First-principles data

* Al2FeHgRh4 (P4/mmm): HSE06 DOS near EF (about ±0.2 eV) 0.160 states/eV per atom, degree of spin polarisation around EF -25.50 %, Hill-averaged shear modulus GH 89.61 GPa, aggregate Young's modulus Y (VRH) 234.2 GPa, elastic stiffness constant C11 321.0 GPa, elastic stiffness constant C12 130.7 GPa
* RuTa (P4/mmm): PBEsol (remark: doubtful: two programs disagree under PBEsol) Im(ñ) at 193 nm 3.209
* NaAu3ZrTe4 (P-42m): r²SCAN+SOC formation energy from the elements -0.42 eV per atom
* Ag2BaMgO8V2 (P-3): TASK (remark: doubtful) average electron effective mass 4.59 m0
* OSbSe (I4/mmm): PBEsol formation energy from the elements -0.74 eV per atom
* Ge2S2SnTe (P3m1): SCAN computed min. direct gap 0.602 eV
* Ir4ScTi2V2Y (C222), -4.5% biaxial strain in the (001) plane: LDA DOS near EF (about ±0.2 eV) 0.650 states/eV per atom
* Sc5SbBi4 (I4/m): PBEsol cell volume per atom 25.9 Å³ per atom
* AuMo2 (I4/mmm): HSEsol DOS near EF (about ±0.2 eV) 0.508 states/eV per atom, average vF 6.905 10⁵ m/s
* C8H7NSe2 (P21): rVV10 computed min. direct gap 0.859 eV
* CH3Br (Cmc21): r²SCAN+D3(BJ) cell volume per atom 12.9 Å³ per atom
* W (tungsten) (Im-3m): HSE06 computed Eg 0.00 eV [experiment: band gap 0 eV (a metal, no gap)]
* GaHg2NaS4 (P1): LDA (remark: doubtful: it includes the strain energy of another functional's geometry) ΔE relative to the I-42m configuration 25.66 meV per atom
* BeCd3TeSe3 (R3m): HSE06 computed min. direct gap 1.870 eV, hole conductivity effective mass (directional harmonic mean) 0.379 m0
* Bi2Te3O10 (C2/c), -2.25% biaxial strain in the (001) plane, other dimensions held: HSE06 computed Eg 3.86 eV
* O12Sc6W (R-3), -1% uniaxial strain along [1-100]: r2SCAN cell volume per atom 11.4 Å³ per atom [experiment: unstrained O12Sc6W (R-3): volume 11.64 Å³/atom (diffraction)]
* CuAgCdSiSe2Te2 (Aem2): PBEsol cell volume per atom 26.1 Å³ per atom
* Cs3F6Tl (I4/mmm): HSE06 computed Eg 5.06 eV
* CdHgZn2S4 (I-42m): r2SCAN cell volume per atom 22.5 Å³ per atom
* O6RuSr2Zr (P4/mmm): HSE06 computed Eg 0.00 eV
* CH7In3O (P-1): rVV10 average electron effective mass 0.70 m0
* Ba2O6SbTl (Fm-3m), -4.5% biaxial strain in the (001) plane: PET-MAD-S 1.6 (machine-learned potential) strain energy 56.12 meV per atom, mean in-plane stress σ∥ (positive = tensile) -14.92 GPa
* Cd2PbRb2Se4 (C2/m): PBEsol absorption edge at α = 10 μm⁻¹ 2.417 eV, reflectance R at λ = 589 nm 28.86 %, index of refraction at 589 nm 3.307, Im(ñ) at 589 nm 0.210, index of refraction at 193 nm 1.522, Im(ñ) at 193 nm 1.913
* CaO8P2Ti (C2/m), +1.2% biaxial strain in the (100) plane: HSE06 absorption edge at α = 10 μm⁻¹ 4.701 eV, reflectance R at λ = 589 nm 8.530 %, index of refraction at 589 nm 1.825, Im(ñ) at 589 nm 0.000, index of refraction at 193 nm 1.848, Im(ñ) at 193 nm 0.294